First-principles data

We ran DFT (r2SCAN) on rhombohedral ScNbC2 (11-20) (R-3m) (film thickness 8.0 Å) (remark: doubtful) and found that its electronic density of states at the Fermi level N(E_F) is 0.317 states/eV per atom.
When a neutral Si vacancy in SiC (P63/mmc) (48-atom cell) is calculated with GFN1-xTB (tight binding), the mean density of states in a window of roughly ±0.4 eV centred on E_F is 0.303 states/eV per atom.
When rhombohedral Sr2ScRuO6 (R-3) is calculated with SevenNet-l3i5 (machine-learned potential), the atomic volume is 13.1 Å³ per atom.
When In on the Ga site in orthorhombic GaAl (Aem2) (1-in-16 replacement) is calculated with optB88-vdW (remark: doubtful: it includes the strain energy of another functional's geometry), the ΔE_sub is 0.38 eV.
When rhombohedral GeSnC2 (11-20) (R3m) (film thickness 3.4 Å) is calculated with DFT (PBEsol), the work function φ is 4.12 eV.
When a (100) slab of NaAlSi (thickness: approx. 8 Å) is calculated with DFT-LDA, the electron affinity is 3.48 eV.
We ran PBE+D3(BJ) on a two-dimensional structure of monoclinic W2MoS3Se3 (Cm) (N = 2 layers) (remark: doubtful) and found that its valence band maximum below the vacuum level is 5.29 eV.
When In on the Ge site (site 1 of 2) in orthorhombic HfGe2SiO8 (Pmmm) (1-in-6 replacement) is calculated with DFT-LDA (remark: doubtful: it includes the strain energy of another functional's geometry), the ΔE_sub is 2.25 eV.
When trigonal In3PAsSb (11-20) (P3m1) (film thickness 4.4 Å) is calculated with PBE+D3 (remark: doubtful: it includes the strain energy of another functional's geometry), the E_surf is 0.50 J m-2.
We ran DFT-LDA on tetragonal SnGeSi14 (P-42m) and found that its a is 5.489 angstrom and its c-axis length is 10.97 angstrom.
When monoclinic CoNiSi4 (001) (C2/m) (film thickness 6.4 Å) is calculated with WC, the mean density of states in a window of roughly ±0.2 eV centred on E_F is 0.405 states/eV per atom.
When a neutral S vacancy (site 2 of 4) in MoW3S8 (Imm2) (24-atom cell) is calculated with PBE+D3(BJ), the average outward displacement of the defect's nearest neighbors is -0.043 angstrom and the largest displacement magnitude among host-lattice atoms is 0.052 angstrom.
When trigonal TiCr2Mo3N6 (P-31m) is calculated with MACE-MPA-0 (machine-learned potential), the atomic volume is 9.4 Å³ per atom.
We ran PET-MAD-S 1.6+D3(BJ) (machine-learned potential) on orthorhombic Al2In2P2AsSb (Pmm2) and found that its formation energy is -0.39 eV/atom.
We ran DFT (PBE) on Si on the P site in zinc-blende GaP (1-in-16 replacement) (remark: doubtful: it includes the strain energy of another functional's geometry) and found that its ΔE_sub is 1.76 eV.
When cubic ZrPtGe (110) (F-43m) (film thickness 10.8 Å) is calculated with hybrid DFT (HSE06), the valence band maximum below the vacuum level is 4.17 eV.
We ran PET-OMAD-S (machine-learned potential) on WZ InP and found that its atomic volume is 25.4 Å³ per atom. Experiment gives InP (F-43m) a volume of 25.41 Å³/atom (diffraction).
When antiperovskite Ca3SnO is calculated with DFT (PBEsol), the a is 4.774 angstrom. In the lab, it shows a = 4.827 Å (single crystal, 295 K, single-crystal X-ray diffraction).
We ran r2SCAN+D3(BJ) on a two-dimensional structure of trigonal VS2 (P-3m1) (1-layer) and found that its work function φ is 5.59 eV.
We ran DFT (PBEsol) on monoclinic GeSi3 (C2/m) and found that its atomic volume is 20.8 Å³ per atom.
We ran hybrid DFT (HSE06) on a sheet of Ga4Te2SeS and found that its calculated E_g is 1.82 eV.
We ran RPBE on P substituting for Si (site 3 of 5) in PbSi5C6 (Cm) (1 in 10) and found that its calculated maximum bandgap in the neighbourhood of the Fermi energy is 0.491 eV and its calculated HOMO-LUMO energy gap ΔE_HL is 0.000 eV.
We ran DFT (PBEsol) on a two-dimensional structure of monoclinic Mo3S4SeTe (Cm) (N = 2 layers) (remark: doubtful) and found that its electron affinity is 3.90 eV.
When a neutral N monovacancy (site 1 of 8) in triclinic Hf2ZrSi3N8 (P1) (28-atom supercell) is calculated with hybrid DFT (HSE06) (remark: doubtful), the calculated maximum bandgap in the neighbourhood of the Fermi energy is 1.024 eV.